{"compound": "Co₄NiAl₅", "space_group": "P4/m", "system": "(001) plane strained biaxially by -2.4%", "method": "DFT-PBEsol", "magnetic moment [μB/atom]": 0.1}
{"compound": "CaFeSi2O6", "space_group": "C2/c", "system": "-0.75% uniaxial strain along [001]", "method": "DFT-PBEsol", "magnetic moment [μB/atom]": 0.4}
{"compound": "W₃VSe₆Te₂", "space_group": "P3m1", "method": "PBE+D3(BJ)", "magnetic moment [μB/atom]": 0.1}
{"compound": "KMnF₃", "space_group": "P4/mmm", "system": "keeping the KFeF₃ lattice", "method": "DFT (LDA)", "magnetic moment [μB/atom]": 0.0}
{"compound": "Fe₈Co₅Ni₃", "space_group": "P2/m", "system": "(001) plane strained biaxially by +0.8%", "method": "DFT-PBE", "magnetic moment [μB/atom]": 2.0}
{"compound": "CrN", "space_group": "I4/mmm", "system": "(001) plane strained biaxially by -3%", "method": "DFT (LDA)", "magnetic moment [μB/atom]": 0.0}
{"compound": "Na2Ti2Sb2O", "space_group": "I4/mmm", "system": "+3.6% biaxial strain in the (110) plane, other dimensions held", "method": "DFT-PBE", "magnetic moment [μB/atom]": 0.1}
{"compound": "MnPS₃", "space_group": "C2/m", "system": "(001) plane strained biaxially by -0.8%", "method": "rev-vdW-DF2", "magnetic moment [μB/atom]": 0.0}
{"compound": "Sr₄MgV₃O₁₂", "space_group": "P1", "method": "DFT-r2SCAN", "magnetic moment [μB/atom]": 0.1}
{"compound": "FePb₂TaO₆", "space_group": "C2/m", "method": "DFT-PBEsol", "magnetic moment [μB/atom]": 0.5}
{"compound": "CsMnAs3O9", "space_group": "R3", "method": "DFT-r2SCAN", "magnetic moment [μB/atom]": 0.0}
{"compound": "Fe₃CoB₄", "space_group": "Imm2", "method": "DFT-PBE", "magnetic moment [μB/atom]": 0.5}
{"compound": "CrFeCoSi", "space_group": "F-43m", "system": "pressurized to 5 GPa", "method": "DFT-PBEsol", "magnetic moment [μB/atom]": 0.6, "measured": "CrFeCoSi (alloy, Fm-3m) at ambient pressure: saturation moment per atom 0.705 μB (saturation magnetization)"}
{"compound": "Co₇SnO₁₂", "space_group": "R-3", "method": "DFT-r2SCAN", "magnetic moment [μB/atom]": 0.3}
{"compound": "K₂CuF₄", "space_group": "I4/mmm", "method": "DFT (LDA)", "remark": "not the ground state", "magnetic moment [μB/atom]": 0.0}
{"compound": "Li₂HgV₃O₈", "space_group": "P-1", "method": "PBE+U", "magnetic moment [μB/atom]": 0.2}